DFT results

* ordered Ga$_{0.6}$Al$_{0.4}$P(11-20) surface [R3m, #160], slab thickness = 7.7 Å: PBE+D3 (remark: doubtful: it includes the strain energy of another functional's geometry) E$_{surf}$ 1.0 J/m^2
* In2AlAs2Sb [P3m1], (11-20) surface, 4.3 Å film: DFT-PBEsol mean nearest-neighbor separation 2.541 Å, distance between the top and bottom atomic planes of the slab 3.231 Å, shortest nearest-neighbor distance 2.409 Å
* LiGaSe$_{2}$(11-20) surface [R3m, #160], slab thickness = 8.1 Å: DFT-PBE electron affinity 4.4 eV
* CaAg(010) surface [Cmcm, #63], slab thickness = 22.8 Å: DFT (LDA) (remark: doubtful) N(E) within ~0.2 eV of E$_{F}$ 0.666 states/eV per atom
* MnCoPdNi [Pmm2, #25]: MACE-MPA-0 (machine-learned potential) Hill shear modulus 74.30 GPa, Young's modulus E in the Hill approximation 193.5 GPa, Poisson's ratio from the Hill-averaged bulk and shear moduli 0.302, speed of sound (longitudinal, polycrystalline) 5.403 km s⁻¹, v$_{t}$ (polycrystal) 2.878 km s⁻¹, θ$_{D}$ from the mean sound velocity 408.1 K
* scheelite-type PbWO4 [I41/a], (001) surface, 8.7 Å film: HSE06@PBE VBM depth below vacuum 7.3 eV
* CeO2 [I41/amd], (100) surface, 8.5 Å film: DFT (LDA) VBM depth below vacuum 5.5 eV; vs experimental value: CeO2 (Fm-3m): ionisation energy = 8.1 eV (film, (100) face, photoelectron spectroscopy)
* AlGaP$_{2}$Se$_{8}$ [C2, #5], point defect Cl$_{\mathrm{Se}}$ (site 3 of 4), 12.5% Cl substitution: PBE+D3(BJ) theoretical largest energy gap near the Fermi level 0.942 eV, theoretical HOMO-LUMO energy gap ΔE$_{HL}$ 0.163 eV